Calculated properties

## PbCdSeTe (R3m, #160), Sb_Se, 1 in 7
PBEsol results
substitution energy E_sub: 1.3 eV

## (0 1 0) BaZn2As2 surface (Pnma, #62), 8.4 Å film
HSE06 results
theoretical band-gap energy: 1.5 eV
measured: bulk BaZn2As2 (tetragonal ThCr2Si2-type (beta), I4/mmm): band gap 0.23 eV (ceramic, four-probe dc conductivity)

## InGa3Al2As6 (P3m1, #156), Cd_Ga (site 1 of 3), 1 in 12
PBE results
lattice parameter a: 4.120 angstrom
unit cell dimension c: 20.29 angstrom
average distance from the impurity site to the 4 nearest atoms: 2.615 angstrom
volume change per atom: 0.635 %

## (0 1 0) VWSi4 surface (Cmmm, #65), 11.7 Å film
LDA results
electron work function: 4.5 eV

## NaLiTaNbO6 (R3, #146)
HSE06@PBE results
theoretical band-gap energy: 5.1 eV

## (0 0 1) θ-Al2O3 surface, 22.0 Å film
LDA results
electron affinity χ: 4.2 eV
measured: Al2O3 (phase not stated): electron affinity 1.92 eV

## (1 0 0) PtBi2 surface (I4/mmm, #139), 8.5 Å film
PBE results
remark: doubtful: it includes the strain energy of another functional's geometry
E_surf: 0.5 J/m²

## (1 0 0) Hf2CSi surface (Pmn2_1, #31), 6.4 Å film
PBEsol results
mean NN distance: 2.232 angstrom
film thickness (nucleus to nucleus): 5.731 angstrom
shortest interatomic distance d_min: 2.063 angstrom

## (1 1 0) thortveitite-type In2Si2O7 surface, 10.4 Å film
PBEsol results
ionization energy: 7.3 eV

## Ta2WMoN4 (P-6m2, #187), neutral Vac_W, 32-atom cell, from the pure elements
PBE results
formation energy E_f: 1.3 eV

## LiScBiNbO6 (Pm, #6)
WC results
theoretical band-gap energy: 2.9 eV

## (11-20) SnSi2Ge3 surface (P3m1, #156), 4.0 Å film, hydrogen-capped
r2SCAN results
ionization energy: 5.1 eV